* NiCoSi$_{4}$ [P4/mmm]: PBE average volume per atom 13.0 A^3/atom
* BaPbF$_{4}$ [P4/nmm]: PET-MAD-S 1.6+D3(BJ) (machine-learned potential) average volume per atom 17.3 A^3/atom
* InHF$_{2}$ [P4/mmm]: PBEsol average volume per atom 16.4 A^3/atom
* BaCdOS [R3m]: PBE average volume per atom 22.6 A^3/atom
* rock-salt GaN [Fm$\bar{3}$m]: PBEsol average volume per atom 9.6 A^3/atom; vs experiment: GaN (P63mc): volume 11.52 Å³/atom (diffraction)
* TaNb3Si3Ge [Pm], +2.4% uniaxial strain along [001]: r2SCAN average volume per atom 16.4 A^3/atom
* ZnGeSi2O7 [C2]: MACE-MPA-0 (machine-learned potential) average volume per atom 10.7 A^3/atom
* TiSi$_{2}$O$_{6}$ [C2], biaxially strained by -1.5% in the (001) plane: r2SCAN+D3(BJ) average volume per atom 13.4 A^3/atom
* YScN$_{2}$ [P4/mmm], uniaxial [110] strain of +1%: vdW-DF2 average volume per atom 14.0 A^3/atom
* ordered CdS$_{0.5}$Se$_{0.5}$ [P4/mmm], uniaxial [001] strain of +1.6%: MACE-MPA-0 (machine-learned potential) average volume per atom 22.5 A^3/atom
* CdHg$_{2}$Se$_{3}$ [P3m1]: Stillinger-Weber (force field) average volume per atom 28.0 A^3/atom
* corundum-type Ti$_{2}$O$_{3}$, biaxially strained by -1% in the (10$\bar{1}$0) plane: PBE average volume per atom 10.4 A^3/atom; vs experiment: unstrained Ti2O3 (R-3c): volume 10.44 Å³/atom (diffraction)
* Ga3BP4 [R3m]: LDA average volume per atom 17.6 A^3/atom
* InGa$_{2}$Al$_{3}$P$_{6}$ [Pm], biaxially strained by +1% in the (010) plane: PET-OMat-S (machine-learned potential) average volume per atom 22.0 A^3/atom
* Heusler MnCo2Si [Fm-3m]: PBE average volume per atom 11.2 A^3/atom; vs experiment: volume 11.09 Å³/atom (diffraction)
* HfTe$_{2}$ [P$\bar{3}$m1], P = 4 GPa: r2SCAN+rVV10 average volume per atom 27.7 A^3/atom